HSE06 predicts that MgBeGe2P4 (I-4) has a V/N of 19.6 Å^3/atom.

HSE06 predicts that lanthanum magnesium zinc nitride (La2MgZnN) (P4/mmm) has a V/N of 22.8 Å^3/atom.

r2SCAN+SOC predicts that hafnium tungsten nitride (HfWN2) (P-6m2) has a V/N of 12.5 Å^3/atom.

TM predicts that ScPtCu intermetallic (I4mm) has a V/N of 15.7 Å^3/atom.

r²SCAN predicts that Al3GaN2AsSb (Pmm2) has a V/N of 18.0 Å^3/atom.

PET-OMAD-S (machine-learned potential) gives zirconium trialuminide (P4/mmm) a V/N of 17.8 Å^3/atom. In experiments on Al3Zr (I4/mmm), the volume is 17.34 Å³/atom (diffraction).

r²SCAN predicts that Li3NbS3Te (R3m) has a V/N of 29.5 Å^3/atom.

PBEsol gives manganese indium gallium carbide (Mn6InGaC2) (Fm-3m) (-1% uniaxial strain along [001]) a V/N of 11.0 Å^3/atom.

PET-OMat-S (machine-learned potential) predicts that cadmium mercury thallium chloride (Cd3HgTl4Cl4) (I-42m) has a V/N of 32.0 Å^3/atom.

PBEsol predicts that PtCu (P4/nmm) has a V/N of 13.2 Å^3/atom.

r²SCAN gives Sr2SH2 (P-3m1) a V/N of 21.2 Å^3/atom.

PBEsol gives SrH2PbO2Br2 (Cm) a V/N of 18.9 Å^3/atom.

PBEsol predicts that Ti3Pt4 intermetallic (I4/mmm) has a V/N of 15.6 Å^3/atom.

LDA gives barium copper oxide (BaCu2O2) (I4_1/amd) a V/N of 15.5 Å^3/atom. In the lab, it shows a volume of 16.48 Å³/atom (diffraction).

PBEsol predicts that In6N4PAs (P3m1) has a V/N of 18.7 Å^3/atom.

r²SCAN predicts that magnesium zinc aluminum oxide (MgZn2Al2O6) (R3m) has a V/N of 10.4 Å^3/atom.

LDA gives Ruddlesden-Popper Ba2PbO4 (I4/mmm) a V/N of 17.0 Å^3/atom. Experimentally, it has a volume of 17.53 Å³/atom (diffraction).

vdW-DF-cx gives WMoRh2 intermetallic (I4/mmm) a V/N of 14.5 Å^3/atom.

r²SCAN gives Al5N4As (Imm2) a V/N of 12.1 Å^3/atom.

OFR2 predicts that sodium gallium chloride (Na4GaCl5) (C2/m) has a V/N of 22.0 Å^3/atom.

BEEF-vdW predicts that Zr2SSe2Te (Pm) (+0.8% uniaxial strain along [001]) has a V/N of 28.7 Å^3/atom.

r²SCAN gives Fr6Se2IBr (P-6m2) (+2% biaxial strain in the (0001) plane) a V/N of 60.9 Å^3/atom.

PBEsol gives W2IrRu intermetallic (P4/mmm) a V/N of 14.7 Å^3/atom.

LDA predicts that Ta2PtPd intermetallic (Cmmm) has a V/N of 15.6 Å^3/atom.